Computed values

PET-OMAD-S (machine-learned potential) gives a (010) slab of Ti₆TaIn₅ intermetallic in Cmmm (19.7 Å film) a surface energy of 1.24 J/m2.
HSE06 hybrid DFT gives Ta_Ag in Ti₂Ag intermetallic in I4/mmm (1 in 9) a density of states within about 0.4 eV of the Fermi level of 0.441 states/eV per atom.
DFT-LDA predicts that the Ag₃AsS₄(100) surface in Pmn2₁ (15.5 Å film) has an ionization energy of 5.96 eV.
r2SCAN meta-GGA gives Ba₄Ag₃Al intermetallic in Pmm2 a calculated band gap of 0.00 eV.
HSE06 hybrid DFT gives Sb_S in ε-In₂S₃ (1 in 24) a lattice constant a of 6.649 Å, a lattice constant c of 17.70 Å, a mean distance from the doped site to its 4 nearest neighbours of 2.841 Å and a change in volume per atom of 2.044 %.
PET-OMat-S (machine-learned potential) gives Sr_Au⁰ in SrPd₃Au₂ intermetallic in P6/mmm (36-atom cell, from the pure elements) a formation energy of 0.15 eV.
HSE06 hybrid DFT predicts that a (010) slab of NbCuSn intermetallic in Pnma (5.8 Å film) has a calculated band gap of 0.00 eV.
mBEEF predicts that a (0001) slab of Ca₂Pd₆Si (calcium palladium silicide) in R3̄m (15.1 Å film) (remark: doubtful: it includes the strain energy of another functional's geometry) has a surface energy of 1.14 J/m2.
DFT (PBEsol) predicts that γ-CuCl has a highest zone-centre vibration of the computed cell of 256.8 cm⁻¹.
HSE06 hybrid DFT gives the (010) surface of Pb2Sn2SeTe3 in C2/m (11.1 Å film) (remark: doubtful: it includes the strain energy of another functional's geometry) a surface energy of 0.34 J/m2.
BLYP+D3(BJ) predicts that the CaZnSbH(112̄0) surface in R3m (6.4 Å film) has a calculated smallest direct gap of 1.462 eV.
HSE06 hybrid DFT predicts that In substituting for Pt (next to 6 Se) in a sheet of Pt2SSe3 (1 in 12) (remark: doubtful) has a work function of 6.34 eV.
AM05 predicts that Ru substituting for Si in SiN2 in Pa-3 (25% Ru) (remark: doubtful: the moment doesn't fit the electron count, so bands are partly filled on this k-mesh) has a calculated widest gap near the Fermi level of 2.454 eV and a calculated gap between filled and empty levels of 0.000 eV.
HSE06+D3(BJ) gives Zr3TaSe7Te in Cm (remark: doubtful: it includes the strain energy of another functional's geometry) a formation energy of -1.28 eV/atom.
HSE06 hybrid DFT predicts that a (001) film of Zr₃As₂ (zirconium arsenide) (about 10 Å thick) has a work function of 3.96 eV.
vdW-DF2 predicts that Va_Pd⁰ in LaPdNiSb₂ (lanthanum palladium nickel antimonide) in P4/nmm (30-atom cell, from the pure elements) (remark: doubtful: it includes the strain energy of another functional's geometry) has a formation energy of 0.25 eV.
r2SCAN+SOC gives Ag_Mg in MgScCu₄ intermetallic in F4̄3m (12.5% Ag) a density of states within about 0.4 eV of the Fermi level of 0.488 states/eV per atom.
PBEsol+DMFT predicts that a neutral Si vacancy in HfMoSi in Pnma (24-atom cell) has a largest lasting moment of a d shell in the paramagnet of 0.107 μB and a largest instantaneous moment of a d shell of 1.755 μB.
HSE06 hybrid DFT gives Sr₂IrNiO₆ (strontium iridium nickel oxide) in I4/m a calculated band gap of 1.52 eV.
r2SCAN+D3(BJ) predicts that Br_S (site 2 of 2) in TaS₂ (tantalum sulfide) in R3̄m (1 in 16) has a density of states within about 0.4 eV of the Fermi level of 0.458 states/eV per atom.
SevenNet-l3i5 (machine-learned potential) gives Nb_V⁰ (site 2 of 3) in NbVC (niobium vanadium carbide) in P3m1 (36-atom cell, from the pure elements) a formation energy of 0.37 eV.
HSE06 hybrid DFT predicts that NiTaO₄ (nickel tantalum oxide) in I4₁md has a volume of 10.7 Å³/atom.
HLE17 gives ilmenite-type MgGeO₃ a calculated widest gap near the Fermi level of 4.535 eV and a calculated gap between filled and empty levels of 4.535 eV. Experimentally, MgGeO3 (Pbca) has an optical gap of 5.68 eV (polycrystal, 295 K, diffuse reflectance).
r2SCAN meta-GGA predicts that SrCuGa6 in P4/mmm has a volume of 18.9 Å³/atom.
BEEF-vdW gives Va_Rh⁰ (14-fold site) in Rh₃In₄ intermetallic in R3̄m (28-atom cell) a density of states within about 0.4 eV of the Fermi level of 0.483 states/eV per atom.
rVV10 gives a sheet of RuSe₂ (ruthenium selenide) in C2/m (3 layers) a calculated smallest direct gap of 0.399 eV.
HSE06 hybrid DFT predicts that Hf substituting for Sc (10-fold site) in Sc3Pd2 in R-3 (1 in 18) has a substitution energy of 0.61 eV.
DFT (PBEsol) gives Va_Al⁰ (14-fold site) in Ru₃CoRh₂Al₆ intermetallic in Cmmm (36-atom cell, from the pure elements) a formation energy of 4.29 eV.
HSE06 hybrid DFT gives Zr substituting for Au in Au in Fm-3m (1 in 27) (remark: doubtful) a substitution energy of -1.37 eV.
DFT-LDA gives a (010) film of Pd5Ag (about 12 Å thick, with Au for the outermost Pd) a density of states within about 0.2 eV of the Fermi level of 1.078 states/eV per atom.
r2SCAN meta-GGA gives Sn3Pb in I-42d a formation energy of 0.12 eV/atom.
DFT (PBEsol) gives Ti_Zr⁰ (8-fold site) in ordered Zr₀.₇₅Ti₀.₂₅O₂ in I4̄2m (24-atom cell, from the pure elements) a formation energy of 2.30 eV.